Simulation summary

Cd2HgSeTe2 (Cm, No. 8); PET-OMAD-S (machine-learned potential); average volume per atom 32.3 A^3/atom
NbW2SSe5 (Cm, No. 8); r²SCAN+D3(BJ); average volume per atom 20.5 A^3/atom
PtCuAl (F-43m, No. 216); EAM (force field); average volume per atom 15.6 A^3/atom
CdZn4S2Se3 (Imm2); HSE; average volume per atom 22.9 A^3/atom
ScHfTaO6 (P4_2nm, No. 102); r²SCAN; average volume per atom 12.1 A^3/atom
CoO2 (R-3m); rVV10; average volume per atom 10.1 A^3/atom; vs experiment: CoO2 (Cm): volume = 10.12 Å³/atom (diffraction)
BaMnF4 (Cmc2_1, No. 36); r²SCAN (remark: not the ground state); average volume per atom 15.8 A^3/atom; vs experiment: volume = 15.93 Å³/atom (255 K, diffraction)
Ru2CuAl3 (P4/nmm, No. 129); r²SCAN; average volume per atom 13.1 A^3/atom
Ca3InGa (Cmcm); MACE-MPA-0 (machine-learned potential); average volume per atom 30.0 A^3/atom
Sr4Ca2SSe3Te2 (C2/m, No. 12); r²SCAN; average volume per atom 31.3 A^3/atom
Rh4CoNi5 (C2/m, No. 12); GGA-PBEsol; average volume per atom 11.8 A^3/atom
Fe3Al2B2 (Cmmm); SevenNet-l3i5 (machine-learned potential); average volume per atom 9.7 A^3/atom
Fr2As3 (Fmmm, No. 69); HSE; average volume per atom 42.8 A^3/atom
Ag2Sn3Se8 (C2/m, No. 12); PET-MAD-S 1.6 (machine-learned potential); average volume per atom 26.4 A^3/atom
Ti3AlN (Cmcm); r²SCAN+D3(BJ); average volume per atom 13.6 A^3/atom
Tl2AlF5 (I4mm); rev-vdW-DF2; average volume per atom 19.5 A^3/atom; vs experiment: Tl2AlF5 (Cmcm): volume = 19.32 Å³/atom (diffraction)
Ta3WN4 (C2, No. 5); r²SCAN+SOC; average volume per atom 10.6 A^3/atom
BaCu2In (R-3m, No. 166); PET-OMat-S (machine-learned potential); average volume per atom 25.3 A^3/atom
Au3Sn2Sb2 (P-1); OFR2; average volume per atom 23.9 A^3/atom
YbAuIn2 (Cmcm); rMS-RPBEl; average volume per atom 23.2 A^3/atom; vs experiment: volume = 23.16 Å³/atom (diffraction)
HfWSi (Pnma, No. 62); r²SCAN; average volume per atom 16.4 A^3/atom
Ag2HgSeI2 (Cmc2_1, No. 36); r²SCAN; average volume per atom 33.1 A^3/atom
Cd3Y3PtCu2 (P-62m); PET-OMat-S (machine-learned potential); average volume per atom 21.7 A^3/atom
TaRh4 (I4/mmm, No. 139); PET-OMat-S (machine-learned potential); average volume per atom 14.8 A^3/atom
fcc Ir; MEAM (force field); average volume per atom 14.2 A^3/atom; vs experiment: volume = 14.15 Å³/atom (diffraction)
NiRhAl4 (P4/mmm, No. 123); rSCAN; average volume per atom 15.7 A^3/atom
InGaAl4Se6 (Cm, No. 8); HSE06+D3; average volume per atom 26.4 A^3/atom
TaTi2Mo5 (Fmmm, No. 69); MACE-MPA-0 (machine-learned potential); average volume per atom 16.1 A^3/atom
Sn2BO3Cl (P321, No. 150); LAK; average volume per atom 19.0 A^3/atom
Cu4MoSO10 (Cm, No. 8); GGA-PBEsol; average volume per atom 12.6 A^3/atom
D03 Fe3Ge; GGA-PBEsol; average volume per atom 11.2 A^3/atom; vs experiment: Fe3Ge (P63/mmc): volume = 12.21 Å³/atom (diffraction)
TiNb2Ge (Cmcm, No. 63); GGA-PBEsol; average volume per atom 16.3 A^3/atom